Relaxed structures from a DFT study of Ta on Sc's site in Sc2O3 (Ia-3)

They can include metastable forms and reference structures, such as a clean host or a free molecule. Learned potentials proposed many of the starting structures, and made any amorphous part.

A periodic cell (O48Sc31Ta, charge +2), relaxed in HSE06:
80
Lattice="0 0 -9.8336 0 9.8336 0 9.8336 0 0" pbc="T T T"
O 6.305 3.635 -8.892
O 1.38 6.245 -8.882
O 8.483 8.546 -8.892
O 3.44 1.22 -8.794
O 0.932 3.549 -8.55
O 6.189 0.949 -8.452
O 8.886 1.393 -8.548
O 3.623 3.948 -8.45
O 5.841 6.324 -8.546
O 3.941 8.507 -8.493
O 8.534 5.866 -8.438
O 1.366 8.973 -8.376
Sc 4.95 2.5 -7.73
Sc 9.809 7.348 -7.71
Ta 2.832 0 -7.379
Sc 7.729 0 -7.378
Sc 2.107 4.917 -7.377
Sc 7.027 4.917 -7.377
Sc 9.81 2.485 -7.045
Sc 4.951 7.334 -7.025
O 1.367 0.861 -6.378
O 3.94 1.325 -6.262
O 8.534 3.967 -6.317
O 3.623 5.886 -6.305
O 6.188 8.886 -6.304
O 5.84 3.509 -6.209
O 0.932 6.285 -6.204
O 8.886 8.441 -6.206
O 3.44 8.613 -5.962
O 8.483 1.288 -5.863
O 1.38 3.59 -5.873
O 6.304 6.199 -5.863
Sc 4.967 0.005 -4.877
Sc 2.455 2.123 -4.886
Sc 7.385 2.807 -4.917
Sc 4.915 4.918 -4.911
Sc 9.823 4.904 -4.914
Sc 2.42 6.995 -4.901
Sc 7.381 7.711 -4.916
Sc 9.812 9.805 -4.896
O 6.308 1.284 -3.986
O 3.523 3.62 -3.982
O 8.449 6.205 -3.975
O 1.399 8.536 -3.973
O 0.949 1.386 -3.654
O 8.888 3.523 -3.631
O 3.967 6.312 -3.633
O 5.854 8.448 -3.628
O 3.636 0.937 -3.549
O 6.204 3.97 -3.535
O 1.291 5.85 -3.536
O 8.548 8.89 -3.53
Sc 4.918 2.469 -2.808
Sc 9.831 7.363 -2.8
Sc 2.117 0.001 -2.461
Sc 7.037 0 -2.461
Sc 2.809 4.917 -2.461
Sc 7.719 4.917 -2.461
Sc 9.831 2.471 -2.121
Sc 4.918 7.365 -2.113
O 8.548 0.944 -1.392
O 1.291 3.984 -1.386
O 6.204 5.864 -1.386
O 3.636 8.897 -1.374
O 5.853 1.386 -1.293
O 3.966 3.522 -1.289
O 8.887 6.31 -1.291
O 0.949 8.447 -1.267
O 1.399 1.299 -0.949
O 8.449 3.629 -0.946
O 3.523 6.214 -0.939
O 6.309 8.551 -0.935
Sc 9.813 0.029 -0.026
Sc 7.381 2.122 -0.005
Sc 2.42 2.839 -0.02
Sc 4.915 4.916 -0.011
Sc 9.823 4.93 -0.007
Sc 7.385 7.028 -0.005
Sc 2.456 7.712 -0.036
Sc 4.966 9.829 -0.043

A periodic cell (O48Sc31Ta, charge +1, net moment 1 μB), relaxed in HSE06:
80
Lattice="0 0 -9.8336 0 9.8336 0 9.8336 0 0" pbc="T T T"
O 6.301 3.623 -8.895
O 1.381 6.212 -8.896
O 8.462 8.541 -8.899
O 3.429 1.24 -8.826
O 3.963 8.422 -8.554
O 6.192 0.94 -8.454
O 8.887 1.387 -8.549
O 0.93 3.535 -8.549
O 3.621 3.95 -8.45
O 5.85 6.306 -8.548
O 8.535 5.86 -8.447
O 1.34 8.906 -8.431
Sc 4.933 2.47 -7.72
Sc 9.824 7.36 -7.731
Sc 2.105 4.914 -7.381
Sc 7.022 4.914 -7.381
Ta 2.838 9.83 -7.381
Sc 7.728 9.831 -7.381
Sc 9.824 2.469 -7.032
Sc 4.934 7.358 -7.042
O 1.34 0.925 -6.334
O 8.535 3.969 -6.314
O 3.621 5.879 -6.313
O 6.193 8.888 -6.308
O 3.963 1.404 -6.208
O 5.849 3.523 -6.214
O 0.93 6.296 -6.213
O 8.887 8.441 -6.214
O 8.462 1.286 -5.864
O 1.381 3.617 -5.866
O 6.302 6.204 -5.867
O 3.429 8.589 -5.937
Sc 4.945 0.02 -4.913
Sc 2.451 2.121 -4.899
Sc 7.377 2.81 -4.922
Sc 4.913 4.92 -4.92
Sc 9.822 4.91 -4.922
Sc 2.426 6.998 -4.911
Sc 7.373 7.72 -4.923
Sc 9.82 9.821 -4.91
O 6.303 1.286 -3.987
O 3.525 3.627 -3.977
O 8.44 6.206 -3.981
O 1.388 8.535 -3.982
O 0.937 1.383 -3.637
O 8.887 3.524 -3.634
O 3.965 6.311 -3.637
O 5.846 8.452 -3.636
O 3.629 0.937 -3.54
O 6.202 3.972 -3.536
O 1.285 5.852 -3.536
O 8.54 8.893 -3.538
Sc 4.912 2.461 -2.812
Sc 9.825 7.369 -2.812
Sc 2.805 4.913 -2.464
Sc 7.72 4.914 -2.464
Sc 2.107 9.832 -2.465
Sc 7.022 9.831 -2.463
Sc 9.825 2.459 -2.117
Sc 4.912 7.368 -2.117
O 8.539 0.936 -1.391
O 1.284 3.977 -1.392
O 6.202 5.856 -1.393
O 3.628 8.892 -1.389
O 5.844 1.377 -1.292
O 3.965 3.517 -1.291
O 8.886 6.304 -1.296
O 0.938 8.446 -1.292
O 3.525 6.2 -0.951
O 1.387 1.293 -0.948
O 8.439 3.622 -0.948
O 6.302 8.542 -0.94
Sc 9.821 0.007 -0.019
Sc 7.373 2.108 -0.004
Sc 2.425 2.829 -0.017
Sc 4.914 4.909 -0.008
Sc 9.821 4.918 -0.007
Sc 7.377 7.017 -0.008
Sc 2.452 7.707 -0.032
Sc 4.944 9.809 -0.015

A periodic cell (O48Sc31Ta), relaxed in HSE06 with forces of up to 0.11 eV/Å left:
80
Lattice="0 0 -9.8336 0 9.8336 0 9.8336 0 0" pbc="T T T"
Sc 4.901 0.023 -9.828
Sc 4.904 4.909 -9.832
Sc 9.816 4.941 -9.819
Sc 7.408 7.022 -9.803
O 3.462 1.247 -8.882
O 6.28 3.611 -8.891
O 1.403 6.247 -8.888
O 8.493 8.549 -8.886
O 8.877 1.396 -8.561
O 0.926 3.539 -8.553
O 1.349 9.048 -8.578
O 5.841 6.311 -8.534
O 6.186 0.928 -8.438
O 3.612 3.949 -8.448
O 8.525 5.832 -8.447
O 3.899 8.458 -8.422
Sc 4.877 2.426 -7.732
Sc 0.174 7.494 -7.648
Sc 2.087 4.9 -7.384
Sc 7.032 4.896 -7.388
Sc 7.73 9.82 -7.382
Ta 2.718 9.582 -7.203
Sc 9.81 2.466 -7.044
Sc 4.973 7.315 -6.986
O 1.342 0.939 -6.394
O 8.519 3.94 -6.309
O 3.609 5.863 -6.323
O 6.23 8.876 -6.297
O 3.914 1.246 -6.234
O 5.813 3.472 -6.202
O 0.856 6.17 -6.221
O 8.858 8.425 -6.203
O 8.477 1.267 -5.873
O 1.384 3.576 -5.864
O 6.309 6.174 -5.85
O 3.648 8.548 -5.779
Sc 2.345 7.073 -5.06
Sc 0.061 9.741 -4.977
Sc 4.997 0.006 -4.872
Sc 2.466 2.109 -4.9
Sc 7.376 2.789 -4.924
Sc 4.893 4.917 -4.902
Sc 9.826 4.877 -4.907
Sc 7.397 7.708 -4.905
O 6.335 1.285 -3.951
O 3.519 3.612 -3.981
O 8.439 6.184 -3.968
O 1.407 8.539 -3.928
O 0.962 1.383 -3.675
O 8.87 3.503 -3.626
O 1.283 5.854 -3.559
O 3.991 6.298 -3.627
O 5.883 8.439 -3.607
O 3.653 0.94 -3.522
O 6.198 3.969 -3.527
O 8.562 8.873 -3.533
Sc 4.92 2.465 -2.794
Sc 0.004 7.354 -2.81
Sc 2.114 0.004 -2.468
Sc 2.801 4.937 -2.484
Sc 7.715 4.91 -2.451
Sc 7.04 9.812 -2.441
Sc 0.001 2.468 -2.127
Sc 4.92 7.355 -2.108
O 8.53 0.959 -1.41
O 1.282 3.99 -1.4
O 6.208 5.849 -1.371
O 3.629 8.89 -1.363
O 5.84 1.38 -1.275
O 3.971 3.53 -1.294
O 8.888 6.309 -1.29
O 0.935 8.435 -1.3
O 1.374 1.305 -0.991
O 8.438 3.627 -0.938
O 3.524 6.211 -0.943
O 6.301 8.543 -0.908
Sc 9.806 0.017 -0.053
Sc 2.44 7.726 -0.051
Sc 7.366 2.114 0.001
Sc 2.439 2.798 -0.008

A periodic cell (O48Sc31Ta, charge -1, net moment 1 μB), relaxed in HSE06:
80
Lattice="0 0 -9.8336 0 9.8336 0 9.8336 0 0" pbc="T T T"
Sc 4.89 0.017 -9.808
Sc 4.902 4.911 -9.829
Sc 9.813 4.94 -9.818
Sc 7.401 7.019 -9.8
O 3.521 1.305 -8.949
O 6.274 3.608 -8.892
O 1.392 6.243 -8.894
O 8.486 8.546 -8.887
O 8.873 1.398 -8.567
O 0.923 3.542 -8.552
O 1.33 9.05 -8.568
O 8.514 5.816 -8.453
O 5.842 6.302 -8.532
O 3.944 8.444 -8.468
O 6.193 0.931 -8.437
O 3.605 3.967 -8.446
Sc 4.86 2.41 -7.734
Sc 0.173 7.491 -7.632
Sc 2.078 4.904 -7.379
Sc 7.017 4.898 -7.383
Sc 7.723 9.822 -7.377
Ta 2.634 9.515 -7.163
Sc 9.803 2.467 -7.039
Sc 4.937 7.334 -6.994
O 1.292 1.017 -6.379
O 8.508 3.95 -6.299
O 3.596 5.853 -6.318
O 6.224 8.881 -6.304
O 3.911 1.249 -6.23
O 5.808 3.477 -6.201
O 0.831 6.164 -6.223
O 8.834 8.415 -6.208
O 8.452 1.268 -5.884
O 1.379 3.603 -5.852
O 6.298 6.181 -5.851
O 3.677 8.522 -5.711
Sc 2.33 7.098 -5.079
Sc 0.125 9.72 -5.033
Sc 4.979 0.016 -4.892
Sc 2.458 2.113 -4.911
Sc 7.369 2.784 -4.929
Sc 4.887 4.924 -4.905
Sc 9.82 4.879 -4.901
Sc 7.387 7.716 -4.904
O 3.517 3.617 -3.982
O 8.428 6.183 -3.962
O 6.334 1.291 -3.946
O 1.409 8.528 -3.888
O 0.969 1.379 -3.666
O 8.866 3.498 -3.623
O 1.275 5.856 -3.556
O 3.999 6.289 -3.614
O 5.882 8.443 -3.605
O 3.649 0.95 -3.516
O 6.196 3.971 -3.527
O 8.56 8.866 -3.532
Sc 4.918 2.463 -2.795
Sc 9.831 7.366 -2.805
Sc 2.113 0.004 -2.461
Sc 2.8 4.944 -2.49
Sc 7.712 4.909 -2.451
Sc 7.04 9.81 -2.452
Sc 0.004 2.462 -2.13
Sc 4.92 7.362 -2.109
O 8.53 0.958 -1.413
O 1.278 3.99 -1.406
O 6.206 5.847 -1.371
O 3.628 8.886 -1.369
O 5.848 1.384 -1.28
O 3.971 3.542 -1.3
O 8.884 6.307 -1.287
O 0.933 8.436 -1.281
O 1.369 1.305 -0.98
O 8.435 3.624 -0.941
O 3.522 6.214 -0.938
O 6.31 8.539 -0.916
Sc 9.795 0.017 -0.053
Sc 7.358 2.113 -0.002
Sc 2.447 2.804 -0.007
Sc 2.458 7.727 -0.028

A periodic cell (O48Sc31Ta, charge -2, net moment 2 μB), relaxed in HSE06 with forces of up to 0.14 eV/Å left:
80
Lattice="0 0 -9.8336 0 9.8336 0 9.8336 0 0" pbc="T T T"
Sc 4.889 0.017 -9.794
Sc 4.904 4.924 -9.832
Sc 9.821 4.954 -9.825
Sc 7.404 7.028 -9.799
Sc 2.466 7.754 -9.827
O 3.557 1.346 -8.984
O 6.283 3.62 -8.902
O 1.392 6.25 -8.896
O 8.481 8.557 -8.89
O 8.863 1.42 -8.584
O 0.926 3.561 -8.567
O 1.319 9.041 -8.564
O 3.607 3.986 -8.454
O 8.515 5.819 -8.459
O 5.85 6.307 -8.539
O 3.962 8.448 -8.475
O 6.201 0.941 -8.443
Sc 4.867 2.415 -7.744
Sc 0.177 7.51 -7.628
Sc 7.73 0.008 -7.377
Sc 2.079 4.915 -7.376
Sc 7.01 4.916 -7.382
Sc 9.784 2.503 -7.059
Ta 2.611 9.527 -7.064
Sc 4.934 7.37 -6.995
O 1.246 1.101 -6.476
O 8.498 3.985 -6.289
O 3.601 5.843 -6.321
O 6.239 8.901 -6.309
O 3.953 1.303 -6.226
O 5.819 3.499 -6.209
O 0.828 6.176 -6.226
O 8.836 8.43 -6.213
O 8.439 1.291 -5.899
O 1.38 3.631 -5.859
O 6.302 6.199 -5.851
O 3.744 8.451 -5.649
Sc 2.339 7.109 -5.075
Sc 0.183 9.726 -5.067
Sc 2.456 2.078 -4.958
Sc 4.972 0.021 -4.907
Sc 7.371 2.794 -4.935
Sc 4.883 4.928 -4.914
Sc 9.832 4.888 -4.902
Sc 7.395 7.734 -4.905
O 6.34 1.298 -3.95
O 3.519 3.616 -3.989
O 8.431 6.192 -3.962
O 1.411 8.51 -3.859
O 0.968 1.371 -3.674
O 8.87 3.502 -3.627
O 1.275 5.853 -3.551
O 4.012 6.281 -3.602
O 5.894 8.449 -3.6
O 3.661 0.947 -3.505
O 6.201 3.978 -3.53
O 8.567 8.87 -3.534
Sc 4.914 2.463 -2.807
Sc 0.002 7.38 -2.801
Sc 2.118 0.005 -2.468
Sc 2.808 4.944 -2.498
Sc 7.716 4.916 -2.457
Sc 7.048 9.817 -2.459
Sc 0.012 2.458 -2.141
Sc 4.92 7.373 -2.108
O 8.541 0.964 -1.42
O 1.281 3.994 -1.415
O 6.211 5.854 -1.376
O 3.632 8.893 -1.367
O 5.856 1.389 -1.289
O 3.979 3.552 -1.307
O 8.883 6.314 -1.287
O 0.934 8.445 -1.276
O 1.378 1.314 -0.982
O 8.442 3.632 -0.95
O 3.525 6.222 -0.935
O 6.317 8.544 -0.919
Sc 9.816 0.02 -0.038
Sc 7.359 2.118 -0.015
Sc 2.457 2.818 -0.013

A periodic cell (O48Sc31Ta, charge -3, net moment 1 μB), relaxed in HSE06 with forces of up to 0.12 eV/Å left:
80
Lattice="0 0 -9.8336 0 9.8336 0 9.8336 0 0" pbc="T T T"
Sc 4.902 0.034 -9.816
Sc 9.797 4.939 -9.819
Sc 7.397 7.019 -9.783
Sc 2.495 7.751 -9.727
O 3.603 1.398 -9.045
O 1.327 6.224 -8.96
O 6.273 3.609 -8.896
O 8.49 8.542 -8.888
O 8.866 1.412 -8.589
O 0.922 3.549 -8.565
O 1.322 9.098 -8.563
O 3.6 4.001 -8.459
O 8.472 5.781 -8.472
O 5.817 6.294 -8.534
O 4.061 8.564 -8.478
O 6.218 0.952 -8.444
Sc 4.86 2.404 -7.749
Sc 0.235 7.527 -7.605
Sc 2.076 4.946 -7.391
Sc 6.991 4.909 -7.371
Sc 7.725 9.821 -7.379
Sc 9.795 2.482 -7.06
Sc 4.845 7.353 -7.001
Ta 2.586 9.438 -7.045
O 1.266 1.07 -6.47
O 8.493 3.962 -6.29
O 3.598 5.742 -6.252
O 6.233 8.893 -6.307
O 3.936 1.249 -6.249
O 5.816 3.473 -6.2
O 0.782 6.147 -6.232
O 8.826 8.414 -6.208
O 8.443 1.276 -5.905
O 1.376 3.612 -5.862
O 6.287 6.185 -5.846
O 3.75 8.433 -5.584
Sc 2.308 7.11 -5.125
Sc 0.195 9.701 -5.068
Sc 2.461 2.065 -4.96
Sc 4.989 0.012 -4.909
Sc 7.372 2.773 -4.94
Sc 4.886 4.92 -4.894
Sc 9.829 4.862 -4.895
Sc 7.383 7.709 -4.914
O 3.516 3.598 -3.974
O 8.425 6.169 -3.958
O 6.348 1.284 -3.949
O 1.407 8.488 -3.838
O 0.979 1.357 -3.676
O 8.867 3.481 -3.629
O 1.272 5.836 -3.558
O 4.03 6.259 -3.564
O 5.9 8.439 -3.597
O 3.667 0.937 -3.507
O 6.21 3.95 -3.519
O 8.565 8.843 -3.528
Sc 4.916 2.455 -2.803
Sc 0.006 7.366 -2.787
Sc 2.807 4.95 -2.492
Sc 7.708 4.904 -2.456
Sc 2.126 9.812 -2.453
Sc 7.061 9.801 -2.464
Sc 0.019 2.445 -2.148
Sc 4.915 7.371 -2.096
O 8.548 0.958 -1.428
O 1.275 3.985 -1.422
O 6.21 5.851 -1.37
O 3.637 8.887 -1.36
O 5.886 1.398 -1.306
O 3.974 3.558 -1.315
O 8.866 6.302 -1.286
O 0.939 8.433 -1.261
O 1.379 1.308 -0.988
O 8.434 3.615 -0.966
O 3.532 6.224 -0.9
O 6.33 8.541 -0.925
Sc 9.812 0.004 -0.051
Sc 7.364 2.117 -0.015
Sc 2.451 2.827 -0.019
Sc 4.905 4.916 0.001

A periodic cell (O48Sc31Ta, charge -4), relaxed in HSE06:
80
Lattice="0 0 -9.8336 0 9.8336 0 9.8336 0 0" pbc="T T T"
Sc 4.906 0.046 -9.819
Sc 4.897 4.933 -9.832
Sc 9.796 4.957 -9.826
Sc 7.399 7.028 -9.782
Sc 2.503 7.778 -9.687
O 3.622 1.428 -9.077
O 1.312 6.242 -8.966
O 6.275 3.625 -8.905
O 8.494 8.55 -8.886
O 8.852 1.436 -8.606
O 0.917 3.575 -8.582
O 1.331 9.124 -8.553
O 3.593 4.02 -8.461
O 8.457 5.772 -8.486
O 5.815 6.308 -8.536
O 4.089 8.601 -8.463
O 6.227 0.964 -8.45
Sc 4.865 2.414 -7.769
Sc 0.264 7.569 -7.582
Sc 7.734 0.005 -7.368
Sc 6.981 4.926 -7.368
Sc 2.068 4.966 -7.39
Sc 9.781 2.515 -7.079
Sc 4.842 7.374 -7
Ta 2.578 9.477 -6.98
O 1.241 1.118 -6.605
O 3.976 1.26 -6.28
O 8.475 3.995 -6.284
O 6.239 8.914 -6.301
O 5.813 3.486 -6.207
O 3.598 5.734 -6.249
O 0.779 6.164 -6.225
O 8.833 8.432 -6.204
O 8.435 1.306 -5.92
O 1.367 3.632 -5.878
O 6.286 6.203 -5.844
O 3.775 8.391 -5.574
Sc 2.311 7.107 -5.111
Sc 0.296 9.707 -5.099
Sc 2.439 1.998 -5.008
Sc 4.945 0.014 -4.901
Sc 7.372 2.781 -4.945
Sc -0.001 4.867 -4.9
Sc 4.877 4.919 -4.894
Sc 7.391 7.738 -4.914
O 6.343 1.29 -3.96
O 3.517 3.598 -3.976
O 8.422 6.179 -3.96
O 1.412 8.444 -3.804
O 0.957 1.363 -3.669
O 8.867 3.488 -3.632
O 1.269 5.818 -3.553
O 4.029 6.261 -3.559
O 5.897 8.445 -3.589
O 3.689 0.942 -3.462
O 6.214 3.963 -3.525
O 8.561 8.844 -3.51
Sc 4.909 2.464 -2.813
Sc 0 7.377 -2.784
Sc 2.811 4.943 -2.501
Sc 7.709 4.914 -2.464
Sc 2.127 9.817 -2.474
Sc 7.059 9.812 -2.473
Sc 0.018 2.445 -2.151
Sc 4.907 7.382 -2.09
O 8.549 0.965 -1.43
O 1.274 3.991 -1.427
O 6.208 5.858 -1.374
O 3.636 8.894 -1.352
O 5.892 1.412 -1.312
O 3.978 3.57 -1.315
O 8.859 6.312 -1.286
O 0.932 8.444 -1.249
O 1.386 1.32 -0.992
O 8.429 3.629 -0.975
O 3.53 6.236 -0.893
O 6.332 8.549 -0.926
Sc 9.828 0.017 -0.042
Sc 7.364 2.128 -0.024
Sc 2.448 2.843 -0.022

A periodic cell (O48Sc31Ta, net moment 2 μB), relaxed in HSE06 with forces of up to 0.17 eV/Å left:
80
Lattice="0 0 -9.8336 0 9.8336 0 9.8336 0 0" pbc="T T T"
Sc 0.02 0.03 -9.814
Sc 2.4 2.795 -9.772
O 3.605 1.252 -8.974
O 6.307 3.639 -8.899
O 1.389 6.219 -8.895
O 8.456 8.545 -8.887
O 8.889 1.384 -8.54
O 0.89 3.6 -8.542
O 5.834 6.327 -8.545
O 3.955 8.519 -8.542
O 6.23 0.95 -8.449
O 3.617 3.953 -8.434
O 8.531 5.874 -8.445
O 1.31 8.874 -8.427
Sc 4.959 2.494 -7.739
Sc 9.829 7.366 -7.721
Ta 2.738 0.197 -7.487
Sc 7.735 -0.001 -7.368
Sc 2.094 4.918 -7.374
Sc 7.029 4.927 -7.372
Sc 0.087 2.396 -7.053
Sc 4.886 7.4 -7.034
O 8.548 3.967 -6.317
O 3.617 5.878 -6.313
O 6.19 8.89 -6.316
O 1.33 0.818 -6.19
O 3.974 1.416 -6.229
O 5.86 3.534 -6.219
O 0.929 6.287 -6.208
O 8.88 8.434 -6.196
O 8.48 1.282 -5.857
O 1.399 3.59 -5.863
O 6.29 6.213 -5.863
O 3.451 8.595 -5.893
Sc 2.461 2.107 -4.878
Sc 7.393 2.805 -4.937
Sc 4.91 4.925 -4.922
Sc 9.826 4.895 -4.926
Sc 2.442 7.037 -4.928
Sc 7.36 7.716 -4.917
Sc 4.894 9.829 -4.947
Sc 9.808 9.807 -4.864
O 6.3 1.29 -3.998
O 3.53 3.626 -3.97
O 8.442 6.197 -3.983
O 1.376 8.527 -3.944
O 0.935 1.384 -3.604
O 8.889 3.519 -3.628
O 3.968 6.307 -3.634
O 5.843 8.448 -3.641
O 3.627 0.94 -3.534
O 6.208 3.977 -3.545
O 1.287 5.844 -3.531
O 8.528 8.867 -3.51
Sc 4.921 2.461 -2.808
Sc -0.001 7.358 -2.8
Sc 7.023 0.004 -2.477
Sc 2.805 4.903 -2.45
Sc 7.721 4.912 -2.466
Sc 2.111 9.828 -2.449
Sc 0 2.462 -2.103
Sc 4.919 7.366 -2.124
O 8.55 0.942 -1.387
O 1.288 3.973 -1.375
O 6.202 5.849 -1.389
O 3.642 8.879 -1.398
O 5.879 1.387 -1.304
O 3.973 3.521 -1.284
O 8.878 6.308 -1.296
O 0.948 8.441 -1.272
O 1.396 1.289 -0.95
O 6.328 8.53 -0.968
O 8.441 3.629 -0.946
O 3.526 6.205 -0.943
Sc 7.388 2.108 -0.004
Sc 4.906 4.91 -0.01
Sc 9.825 4.934 -0.005
Sc 7.376 7.024 -0.003
Sc 2.464 7.719 -0.011
Sc 4.977 9.804 -0.022

A periodic cell (O48Sc31Ta, charge -2), relaxed in HSE06 with forces of up to 0.11 eV/Å left:
80
Lattice="0 0 -9.8336 0 9.8336 0 9.8336 0 0" pbc="T T T"
Sc 4.903 0.04 -9.819
Sc 9.799 4.932 -9.817
Sc 7.4 7.022 -9.789
Sc 2.488 7.726 -9.786
O 3.594 1.387 -9.035
O 1.345 6.218 -8.954
O 6.275 3.609 -8.891
O 8.501 8.542 -8.889
O 8.883 1.395 -8.573
O 0.925 3.536 -8.552
O 1.336 9.094 -8.561
O 3.604 3.995 -8.456
O 8.487 5.797 -8.463
O 5.819 6.3 -8.532
O 4.025 8.555 -8.472
O 6.216 0.947 -8.44
Sc 4.859 2.405 -7.741
Sc 0.212 7.492 -7.62
Sc 2.079 4.926 -7.394
Sc 7.004 4.903 -7.374
Sc 7.722 9.81 -7.38
Ta 2.583 9.419 -7.11
Sc 9.813 2.459 -7.04
Sc 4.855 7.334 -7.006
O 1.306 1.008 -6.368
O 8.508 3.94 -6.301
O 3.596 5.77 -6.263
O 6.22 8.88 -6.309
O 3.909 1.231 -6.25
O 5.816 3.471 -6.197
O 0.789 6.139 -6.236
O 8.824 8.402 -6.209
O 8.456 1.262 -5.896
O 1.379 3.596 -5.855
O 6.286 6.182 -5.853
O 3.689 8.512 -5.634
Sc 2.303 7.109 -5.138
Sc 0.144 9.703 -5.042
Sc 4.997 0.028 -4.911
Sc 2.471 2.111 -4.918
Sc 7.373 2.774 -4.938
Sc 4.894 4.928 -4.894
Sc 9.821 4.863 -4.892
Sc 7.377 7.703 -4.913
O 3.521 3.614 -3.973
O 8.426 6.171 -3.96
O 6.347 1.29 -3.948
O 1.41 8.515 -3.863
O 0.987 1.374 -3.664
O 8.865 3.485 -3.627
O 1.273 5.85 -3.567
O 4.023 6.275 -3.581
O 5.89 8.448 -3.607
O 3.662 0.953 -3.517
O 6.209 3.957 -3.521
O 8.561 8.847 -3.528
Sc 4.927 2.464 -2.792
Sc 0.006 7.364 -2.793
Sc 7.709 4.906 -2.452
Sc 2.805 4.96 -2.493
Sc 2.128 9.824 -2.452
Sc 7.056 9.804 -2.46
Sc 0.018 2.456 -2.142
Sc 4.922 7.373 -2.105
O 8.545 0.958 -1.42
O 1.277 3.991 -1.418
O 6.213 5.854 -1.368
O 3.638 8.887 -1.363
O 5.886 1.399 -1.297
O 3.975 3.563 -1.314
O 8.874 6.303 -1.286
O 0.949 8.431 -1.264
O 1.374 1.306 -0.982
O 8.436 3.615 -0.957
O 3.534 6.224 -0.912
O 6.329 8.544 -0.925
Sc 9.797 0.013 -0.065
Sc 7.368 2.118 -0.003
Sc 2.454 2.824 -0.021
Sc 4.912 4.912 0

A periodic cell (O48Sc31Ta, charge -1, net moment 3 μB), relaxed in HSE06 with forces of up to 0.11 eV/Å left:
80
Lattice="0 0 -9.8336 0 9.8336 0 9.8336 0 0" pbc="T T T"
Sc 2.445 2.784 -9.824
Sc 4.905 4.905 -9.824
Sc 9.821 4.926 -9.831
Sc 7.38 7.013 -9.815
Sc 4.885 9.822 -9.8
O 3.47 1.252 -8.868
O 6.286 3.608 -8.89
O 1.391 6.224 -8.894
O 8.453 8.543 -8.897
O 8.866 1.4 -8.568
O 0.926 3.539 -8.556
O 3.989 8.365 -8.556
O 5.862 6.283 -8.535
O 1.281 8.962 -8.543
O 6.188 0.928 -8.444
O 3.609 3.953 -8.444
O 8.539 5.845 -8.44
Sc 4.877 2.413 -7.719
Sc 0.07 7.419 -7.703
Sc 7.727 -0.001 -7.381
Sc 2.087 4.905 -7.374
Sc 7.012 4.907 -7.374
Ta 2.735 9.633 -7.226
Sc 9.805 2.476 -7.043
Sc 4.924 7.375 -7.006
O 1.247 1.044 -6.372
O 8.516 3.973 -6.292
O 3.606 5.847 -6.322
O 6.238 8.893 -6.305
O 3.969 1.36 -6.184
O 5.831 3.504 -6.207
O 0.878 6.229 -6.213
O 8.874 8.431 -6.22
O 8.434 1.281 -5.876
O 1.383 3.63 -5.856
O 6.304 6.195 -5.851
O 3.671 8.487 -5.684
Sc 2.411 7.04 -4.98
Sc 0.075 9.782 -4.995
Sc 4.962 0.011 -4.905
Sc 2.453 2.097 -4.934
Sc 7.368 2.798 -4.922
Sc 4.9 4.919 -4.916
Sc 9.827 4.897 -4.911
Sc 7.384 7.725 -4.914
O 3.521 3.62 -3.976
O 8.435 6.196 -3.969
O 6.328 1.296 -3.945
O 1.394 8.527 -3.941
O 0.949 1.371 -3.65
O 8.875 3.511 -3.623
O 3.977 6.289 -3.622
O 5.883 8.437 -3.608
O 3.638 0.943 -3.517
O 6.197 3.974 -3.526
O 1.28 5.852 -3.535
O 8.554 8.886 -3.543
Sc 4.907 2.451 -2.8
Sc 9.827 7.375 -2.814
Sc 2.801 4.917 -2.472
Sc 7.715 4.913 -2.457
Sc 2.108 9.83 -2.471
Sc 7.027 9.816 -2.452
Sc -0.001 2.452 -2.124
Sc 4.913 7.366 -2.11
O 8.528 0.952 -1.41
O 1.28 3.974 -1.393
O 6.2 5.845 -1.379
O 3.621 8.884 -1.387
O 5.838 1.373 -1.278
O 3.966 3.518 -1.285
O 8.883 6.303 -1.29
O 0.929 8.441 -1.307
O 1.373 1.293 -0.969
O 8.435 3.625 -0.942
O 3.521 6.198 -0.946
O 6.298 8.532 -0.921
Sc 9.809 0.004 -0.033
Sc 7.354 2.107 -0.004
Sc 2.455 7.729 -0.017
